| Compound | Symmetry | Case | Theory | Remark | Result | measured |
|---|---|---|---|---|---|---|
| MgN₂Sn | P3m1, no. 156 | biaxially strained by -1.6% in the (112̄0) plane | DFT (PBE) | - | volume per atom 14.2 Å³/atom | - |
| GeSi3C3Sn | Cm | +3% uniaxial strain along [100] | DFT (PBEsol) | - | unit cell dimension a 6.991 Å; unit cell dimension b 6.881 Å; c 5.763 Å; density 4.598 g/cm^3; average nearest-neighbour interatomic distance 2.003 Å; min. Si–1NN distance 1.915 Å | - |
| MgZn3O4 | I-42m | -3% biaxial strain in the (100) plane | DFT (PBE) | - | volume per atom 12.0 Å³/atom | - |
| CCr₂Fe₂ | P4/mmm, no. 123 | uniaxial strain ∥ [001]: +2%, transverse dimensions constant | DFT (PBE) | doubtful | average nearest-neighbour interatomic distance 2.016 Å; min. Cr–1NN distance 1.956 Å; maximum distance from Cr to its first-shell neighbors 2.686 Å | - |
| MgO₄SiZn | Imma, no. 74 | - | rigid-ion Morse (force field) | without LO-TO splitting | highest Γ-point phonon frequency 900 cm^-1 | - |
| cubic GeTe | Fm3̄m, no. 225 | ε_biax = +3% in the (001) plane, all other strains zero | DFT (PBE) | doubtful | total energy per atom referenced to zero strain 20.11 meV/atom | - |
| Pb2FeNbO6 | P4/mmm | +1.6% biaxial strain in the (001) plane | r2SCAN meta-GGA | - | volume per atom 13.1 Å³/atom | - |
| Ag₃AsCa₃P₂ | P3, no. 143 | - | r2SCAN meta-GGA | - | density 5.254 g/cm^3; average nearest-neighbour interatomic distance 2.774 Å; unit cell dimension a 7.091 Å; c 8.429 Å | - |
| trigonal Te | P3₂21, no. 154 | - | PBE+D3 | - | volume per atom 33.4 Å³/atom | volume 33.94 Å³/atom (diffraction) |
| zinc-blende MgTe | - | - | PET-OMAD-S (machine-learned potential) | - | volume per atom 33.3 Å³/atom | MgTe (P63mc): volume 32.42 Å³/atom (diffraction) |
| rhombohedral Sb | - | biaxially strained by -1% in the (0001) plane | DFT (PBE) | - | lowest zone-centre optic mode frequency (negative when imaginary) 112.7 cm^-1 | - |
| MgCdNF | P3m1 | +3% biaxial strain in the (0001) plane | PET-OMat-S (machine-learned potential) | - | total energy per atom referenced to zero strain 9.467 meV/atom; average in-plane stress (σxx + σyy)/2 (tensile > 0) 2.952 GPa | - |
| Ca2Cu | Pnma | +3.6% uniaxial strain along [100] | DFT (PBE) | - | electronic DOS in a window of about ±0.4 eV centered on the Fermi energy 0.791 states/eV per atom | - |
| GeSiSn₂ | R3m, no. 160 | - | DFT-LDA | - | electronic DOS in a window of about ±0.2 eV centered on the Fermi energy 0.188 states/eV per atom; Fermi velocity averaged over the Fermi surface 4.734 10⁵ m/s | - |
| CSn₇ | Cm, no. 8 | - | r2SCAN meta-GGA | - | density 5.896 g/cm^3; average nearest-neighbour interatomic distance 2.532 Å; unit cell dimension a 16.10 Å; unit cell dimension b 4.391 Å; c 7.482 Å; lattice parameter β (conventional cell) 116.2 degrees | - |
| ZnSbAsO | P4/nmm | at 12 GPa | DFT-LDA | - | volume per atom 14.8 Å³/atom | - |
| L12 Cu₃Pd | Pm3̄m, no. 221 | - | MACE-MPA-0 (machine-learned potential) | - | bulk modulus 142 GPa | - |
| O₄SiSn | Ima2, no. 46 | - | r2SCAN meta-GGA | - | calculated band gap 2.94 eV | - |
| Hf₃O₈Zr | P4̄m2, no. 115 | - | DFT (PBE) | - | volume per atom 11.3 Å³/atom | - |
| GdLaO₃ | P3m1, no. 156 | - | DFT (PBE) | - | maximum local spin moment 6.774 μ_B | - |
| CsF₄MnRb | Pna2₁, no. 33 | - | PBE+U | - | unit cell dimension a 7.843 Å; unit cell dimension b 11.74 Å; c 6.347 Å | - |
| GeSb2S2Te2 | R3m | +1% biaxial strain in the (0001) plane | rVV10 | without LO-TO splitting | highest Γ-point phonon frequency 218 cm^-1 | - |
| GaInSSe | - | freestanding sheet | DFT (PBE) | - | lowest zone-centre optic mode frequency (negative when imaginary) 50.81 cm^-1 | - |
| Zn3InAlO6 | R3m | - | r2SCAN meta-GGA | - | hole effective mass (harmonic mean over directions) 0.859 m_e | - |
| AlC₂GaZr₄ | P6̄m2, no. 187 | - | SevenNet-0 (machine-learned potential) | without LO-TO splitting | highest Γ-point phonon frequency 499 cm^-1 | - |
| AuBiCu₃In | P6̄m2, no. 187 | - | r2SCAN meta-GGA | - | electronic DOS in a window of about ±0.2 eV centered on the Fermi energy 0.280 states/eV per atom | - |
| C₄GeSi₃ | P3m1, no. 156 | - | PET-OMat-S+D3(BJ) (machine-learned potential) | - | Voigt–Reuss–Hill shear modulus 175.9 GPa; Young's modulus (Voigt–Reuss–Hill average) 411.8 GPa; single-crystal elastic constant C11 465.7 GPa; single-crystal elastic constant C12 104.8 GPa; single-crystal elastic constant C13 53.74 GPa; single-crystal elastic constant C33 518.4 GPa | - |
| AgLi₂Pb | F4̄3m, no. 216 | - | PET-OMat-S (machine-learned potential) | without LO-TO splitting | highest Γ-point phonon frequency 293 cm^-1 | - |
| Ga8P3As5 | P2 | - | r2SCAN meta-GGA | - | electron effective mass 0.08 m_e | - |
| Sb₄SeTe₅ | - | freestanding sheet, +2% equibiaxial in-plane strain | PBE0@PBE | - | calculated minimum direct energy gap 1.775 eV | - |
| CdNa | Pmmn, no. 59 | under uniaxial strain of -2.4% in the [100] direction | DFT (PBEsol) | - | unit cell dimension a 3.063 Å; unit cell dimension b 5.182 Å; c 5.990 Å; density 4.729 g/cm^3; average nearest-neighbour interatomic distance 3.063 Å; min. Na–1NN distance 3.063 Å | - |
| FeO₆Pb₂Ta | P4/mmm, no. 123 | - | DFT (PBE) | - | maximum local spin moment 3.518 μ_B | FeO6Pb2Ta (alloy, R3m): ordered moment 3.08 μB (for Fe, 10 K, neutron powder diffraction) |